Simulation summary

ScTaPd2Sn2 (R3m) | MACE-MPA-0 (machine-learned potential) | shear modulus (Hill average) 39.37 GPa | Young's modulus (Hill average) 106.5 GPa | elastic constant C11 179.7 GPa | elastic constant C12 93.76 GPa | elastic constant C13 92.42 GPa | elastic constant C33 165.1 GPa
SnPb2SiO6 (R-3) | SevenNet-0 (machine-learned potential) | shear modulus (Hill average) 57.29 GPa | Young's modulus (Hill average) 155.1 GPa | highest zone-centre vibration of the computed cell 818.5 cm⁻¹ | energy of mixing from PbSnO3 and PbSiO3 in the R3c structure -26.01 meV/atom | Poisson's ratio (Hill average) 0.354 | longitudinal speed of sound in a polycrystal 5.284 km/s
fcc gold | EAM (force field) | shear modulus (Hill average) 30.07 GPa | Young's modulus (Hill average) 84.44 GPa | elastic constant C11 168.8 GPa | elastic constant C12 135.3 GPa | elastic constant C44 44.50 GPa | Poisson's ratio (Hill average) 0.404 [lab value: shear modulus 27 GPa, Young's modulus 78 GPa (fcc), C11 186 GPa (fcc, single crystal, 298 K), C12 163 GPa (fcc, 298 K), C44 42 GPa (fcc), Poisson's ratio 0.424 (fcc (A1))]
ordered Sc0.5In0.5N (P3m1) | r2SCAN+D3(BJ) | shear modulus (Hill average) 49.71 GPa | Young's modulus (Hill average) 133.8 GPa | elastic constant C11 234.4 GPa | elastic constant C12 129.7 GPa | elastic constant C13 111.9 GPa | elastic constant C33 161.1 GPa
InScGe2O7 (C2) | MACE-MPA-0 (machine-learned potential) | shear modulus (Hill average) 50.06 GPa | Young's modulus (Hill average) 133.6 GPa | highest zone-centre vibration of the computed cell 901.3 cm⁻¹
NaAu2CdGe2 (Imm2) | PET-OMat-S (machine-learned potential) | shear modulus (Hill average) 14.29 GPa | Young's modulus (Hill average) 38.85 GPa
W4Nb (I4/mmm) | PET-OMAD-S (machine-learned potential) | shear modulus (Hill average) 103.2 GPa | Young's modulus (Hill average) 273.6 GPa | elastic constant C11 399.2 GPa | elastic constant C12 195.3 GPa | elastic constant C13 191.8 GPa | elastic constant C33 391.6 GPa
Al4CuTi (I4/mmm) | PET-OMAD-S (machine-learned potential) | shear modulus (Hill average) 37.31 GPa | Young's modulus (Hill average) 97.03 GPa | elastic constant C11 91.95 GPa | elastic constant C12 73.77 GPa | elastic constant C13 58.49 GPa | elastic constant C33 182.1 GPa
HgCd4Te2Se3 (Cm) | PET-OMat-S+D3(BJ) (machine-learned potential) | shear modulus (Hill average) 12.47 GPa | Young's modulus (Hill average) 34.22 GPa | highest zone-centre vibration of the computed cell 187.8 cm⁻¹ | energy of mixing from Cd4HgTe5 and Cd4HgSe5 in the Imm2 structure 10.57 meV/atom | Poisson's ratio (Hill average) 0.372 | longitudinal speed of sound in a polycrystal 3.169 km/s
ordered Hf1.5Zr1.5N2 (Cm) | PET-OMat-S (machine-learned potential) | shear modulus (Hill average) 58.24 GPa | Young's modulus (Hill average) 157.4 GPa | Poisson's ratio (Hill average) 0.352 | longitudinal speed of sound in a polycrystal 5.044 km/s | transverse speed of sound in a polycrystal 2.412 km/s | elastic Debye temperature 332.3 K
Ga4ZnMgO8 (F-43m) | MACE-MPA-0 (machine-learned potential) | shear modulus (Hill average) 72.30 GPa | Young's modulus (Hill average) 189.0 GPa | highest zone-centre vibration of the computed cell 651.0 cm⁻¹ | energy of mixing from MgGa2O4 and ZnGa2O4 in the Fd-3m structure -1.828 meV/atom | Poisson's ratio (Hill average) 0.307 | longitudinal speed of sound in a polycrystal 6.896 km/s
NiCoAs2 (Pnnm) | PET-OMat-S (machine-learned potential) | shear modulus (Hill average) 55.59 GPa | Young's modulus (Hill average) 147.6 GPa
Pt2HfSe5Te (Cm) | PBEsol | shear modulus (Hill average) 18.68 GPa | Young's modulus (Hill average) 46.92 GPa | Poisson's ratio (Hill average) 0.256 | longitudinal speed of sound in a polycrystal 2.564 km/s | transverse speed of sound in a polycrystal 1.469 km/s | elastic Debye temperature 170.2 K
ZrHfNi2Co2Si4 (C222) | MACE-MPA-0 (machine-learned potential) | shear modulus (Hill average) 89.98 GPa | Young's modulus (Hill average) 230.3 GPa | highest zone-centre vibration of the computed cell 464.3 cm⁻¹ | energy of mixing from Co4HfZrSi4 and Ni4HfZrSi4 in the Cmmm structure 11.20 meV/atom | Poisson's ratio (Hill average) 0.280 | longitudinal speed of sound in a polycrystal 6.250 km/s
B1 aluminum nitride | LDA | shear modulus (Hill average) 251.7 GPa | Young's modulus (Hill average) 575.4 GPa | elastic constant C11 489.2 GPa | elastic constant C12 158.6 GPa | elastic constant C44 333.6 GPa | Poisson's ratio (Hill average) 0.143 [lab value: AlN (P63mc): shear modulus 131 GPa (ceramic, average over several tests, plate impact tests), Poisson's ratio 0.24 (ceramic, substrate material); AlN (phase not stated): Young's modulus 320 GPa (ceramic, density 3.0 g/cm3)]
ordered AlP0.5As0.5 (Pm) | GFN1-xTB (tight binding) | shear modulus (Hill average) 33.53 GPa | Young's modulus (Hill average) 86.57 GPa | Poisson's ratio (Hill average) 0.291 | Vickers hardness (empirical estimate) 5.063 GPa